DFT results

GFN1-xTB (tight binding) gives zinc-blende Si0.5Sn0.5 a Vickers hardness (empirical estimate) of 3.564 GPa, a longitudinal speed of sound in a polycrystal of 4.636 km/s, a transverse speed of sound in a polycrystal of 2.306 km/s and an elastic Debye temperature of 255.3 K.

hybrid DFT (HSE06) gives TaVO5 [Pm] (under 6 GPa) a calculated band gap of 1.97 eV.

rSCAN predicts that Cu2AgSn [Fm-3m] (remark: doubtful: it includes the strain energy of another functional's geometry) has an energy of formation of 0.10 eV/atom.

SCAN gives Co2Ni [I4/mcm] a calculated band gap of 0.00 eV.

r2SCAN+D3(BJ) gives TiBr4 [C2/c] (under biaxial strain of -1.2% in the (001) plane) a lattice constant a of 12.13 Å, a lattice constant b of 7.449 Å, a lattice constant c of 6.349 Å, a density of 4.255 g/cm³, a mean distance to the nearest neighbour of 2.414 Å and a shortest distance from Ti to its first shell of neighbours of 2.342 Å. As measured, unstrained TiBr4 (β, Pa-3) has a density of 3.37 g/cm³ (298 K).

DFT-PBE gives ordered Sn0.5Ge0.5 [F-43m] a volume of 30.0 Å³/atom.

MACE-MPA-0 (machine-learned potential) gives ε-FeSi [P213] (+1% biaxial strain in the (111) plane) a volume of 10.9 Å³/atom.

DFT-PBEsol gives HfTiN [Cmmm] a longest distance from N to its first shell of neighbours of 2.212 Å.

DFT-PBE gives VH [Fm-3m] (constrained to the NiH lattice) a calculated band gap of 0.00 eV.

DFT (r2SCAN) gives 2H-SiC (under biaxial strain of +0.75% in the (0001) plane) a calculated band gap of 2.76 eV. In the lab, unstrained SiC (2H, P63mc) shows a band gap of 3.33 eV (indirect).

DFT (LDA) gives Ag6AlBi [Pmm2] a calculated band gap of 0.00 eV.

DFT-PBEsol predicts that TiVN2 [Pmm2] (+2% biaxial strain in the (010) plane) has a calculated band gap of 0.00 eV.

DFT-PBEsol predicts that CsGeI2Br [P4/mmm] has a volume of 37.9 Å³/atom.

DFT (r2SCAN) gives ordered Ge0.125Si0.875 [Pm] (under uniaxial strain of +1.2% in the [001] direction) a longest distance from Ge to its first shell of neighbours of 2.411 Å and a mean transverse strain of -0.207 %.

DFT-PBEsol predicts that PdCo3 [Pm-3m] has an energy of formation of 0.08 eV/atom.

DFT-PBEsol gives PbSb2O6-type CaSb2O6 [P-31m] (+2.25% uniaxial strain along [1-100], other dimensions held) a lowest optical phonon at the zone centre (negative if imaginary) of 138.0 cm⁻¹, a mean electronic relative permittivity of 3.649 and a long-wavelength refractive index (mean over directions) of 1.910.

WC predicts that β-tin-type InSb [I-4m2] has a density of states within about 0.2 eV of the Fermi level of 0.415 states/eV per atom and a mean Fermi velocity of 11.76 10⁵ m/s.

PBE0@PBE predicts that ordered Mg0.5Zn0.5O [R-3m] ([0001] axis strained by +4.5%, remaining dimensions unchanged) has a calculated smallest direct gap of 4.739 eV. As measured, Mg0.5Zn0.5O (alloy, P63mc) has a band gap of 4.5 eV (film).

PBE+U gives In2V2O3S3 [C2] (non-spin-polarized) a density of states within about 0.4 eV of the Fermi level of 0.352 states/eV per atom.

DFT-PBE predicts that CrFePd2P2 [P-62m] (constrained to the CrFeNi2P2 lattice) has a mean distance to the nearest neighbour of 2.242 Å and a mean distance from the Pd site to its 12 nearest neighbours of 2.520 Å.

PET-MAD-S 1.6 (machine-learned potential) predicts that Li6Sn5Al [P3m1] (remark: without LO-TO splitting) has a top optical phonon of 334 cm-1.

PET-OMAD-S (machine-learned potential) predicts that cubic Laves phase LaAl2 (under 1.5 GPa) (remark: without LO-TO splitting) has a top optical phonon of 321 cm-1.

DFT-PBE gives BaPbHf2O6 [P4/mmm] (under biaxial strain of +1.5% in the (110) plane) a calculated band gap of 3.31 eV.

DFT (LDA) predicts that Co3Cu4 [R-3m] (under biaxial strain of +3% in the (0001) plane) has a net moment of 0.62 μB/atom.

r2SCAN+D3(BJ) gives ordered In0.75Ga0.25Te0.375Se0.625 [Pm] (under biaxial strain of +1% in the (001) plane) a volume of 31.1 Å³/atom.

DFT-PBEsol predicts that Pd2GeSi [Pmc21] (-2% uniaxial strain along [001]) has a calculated band gap of 0.00 eV.

GLLB-SC gives PbSiO3 [Pm-3m] a hole mass (harmonic mean over directions) of 0.568 m_e.

PBE+U predicts that rutile CoF2 has a volume of 12.0 Å³/atom. As measured, it has a volume of 11.68 Å³/atom (293 K, diffraction).

DFT-PBEsol predicts that Hf2HgN2 [P4mm] (constrained to the Ti2HgN2 lattice) (remark: doubtful: it relaxed to a cell whose proportions differ from the given one's by over 8%) has a density of states within about 0.2 eV of the Fermi level of 0.274 states/eV per atom.

DFT (r2SCAN) gives Ca2InCoO5 [Cc] a net moment of 0.00 μB/atom.

DFT-PBE gives InSi2TaO8 [I-4m2] (on the lattice of BiSi2TaO8) a hole mass (harmonic mean over directions) of 2.574 m_e.

DFT-PBEsol predicts that NbMoN2 [P-6] (-1.5% uniaxial strain along [11-20]) has a calculated band gap of 0.00 eV.